Crystal & Space group & System & lab value & Method & Remark & Calculated band gap [eV] \\
\hline
mercury sulfide & P3₂21, no. 154 & - & band gap 2.1 eV (red HgS) & PBE0 & - & 3.5 \\
ordered W₀.₂₅Mo₀.₇₅Se₀.₅Te₁.₅ & P3m1, no. 156 & - & - & r2SCAN+rVV10 & - & 0.4 \\
calcium hydride chloride & P6₃/mmc, no. 194 & - & - & GW (G0W0 from PBE) & - & 6.2 \\
zirconium nitride & P6₃/mmc, no. 194 & under biaxial strain of -3% in the (0001) plane & unstrained ZrN (NaCl type, Fm-3m): band gap 0 eV (a metal, no gap) & GGA-PBE & - & 0.0 \\
bismuth aluminum oxide (BiAlO₃) & R-3c, no. 167 & - & - & r²SCAN & - & 3.0 \\
Zr3CN2 & C2/m & C2/m order with 44% unlike pairs & - & GGA-PBE & - & 0.0 \\
PbTiCSn & Pmm2, no. 25 & under 2 GPa & - & r²SCAN & - & 0.0 \\
In₅GaTe₂Se₄ & - & 2D slab, under an in-plane biaxial strain of +3% & - & GGA-PBE & - & 1.0 \\
manganese chromite & I4₁md, no. 109 & under biaxial strain of -1.5% in the (100) plane & unstrained MnCr2O4 (Fd-3m): band gap 2.5 eV (single crystal, 10 K, optical conductivity onset from reflectivity) & HSEsol & - & 3.7 \\
gallium aluminum tin oxide (Ga₂Al₂SnO₈) & C2/m, no. 12 & under biaxial strain of +2% in the (001) plane & - & WC & - & 2.5 \\
TiWTe8 & P422 & +1.2% biaxial strain in the (001) plane & - & r2SCANh & - & 0.0 \\
Pt-Cu-Al compound PtCu₃Al₈ & C222, no. 21 & under biaxial strain of -2% in the (100) plane & - & GGA-PBEsol & - & 0.0 \\
calcium zirconate & Pm-3m, no. 221 & constrained to the CaTiO₃ lattice & - & HSE & - & 5.2 \\
arsenic pentafluoride & I4/m, no. 87 & under 1 GPa & - & HSE06@PBE & - & 6.0 \\
Au-Cu-Sn compound Au₂CuSn₃ & R-3c, no. 167 & under 4.5 GPa & - & WC & - & 0.0 \\
orthorhombic dicalcium silicide & - & -3% strain applied along the [010] axis & unstrained Ca2Si (Pnma): band gap 0.9 eV (298 K, from conductivity slope or optical absorption edge, not stated which) & WC & - & 0.3 \\
Mg2AsBr & R3m & at 4 GPa & - & HSE06@PBE & - & 1.0 \\
AgAlAs₂P₂ & C2, no. 5 & under 0.5 GPa & - & HSE06@PBE & - & 1.6 \\
InTlS2-III & P63/mmc & - & InTlS2 (C2/c): band gap 2.2 eV (indirect) & GGA-PBEsol & doubtful: the gap is so narrow that the bands may be crossed or inverted & 0.1 \\
ordered CuIn₀.₅Ga₀.₅O₂ & P-3m1, no. 164 & +2% strain applied along the [0001] axis & - & GW (G0W0 from PBEsol) & - & 1.4 \\
zinc blende magnesium selenide & - & - & band gap 4.05 eV (zinc blende, 300 K) & r2SCAN+D4 & - & 3.4 \\
AlB₂N₃ & C2/m, no. 12 & - & - & HSE06@PBE & - & 4.4 \\
aluminum tantalate & C2/c, no. 15 & (001) plane strained biaxially by +2.25%, remaining dimensions unchanged & - & GGA-PBEsol & - & 3.2 \\
bismuth disulfide & C2/m, no. 12 & - & optical gap 1.1 eV (at an unstated temperature, by UV-Vis-NIR spectroscopy) & GGA-PBE & - & 1.0 \\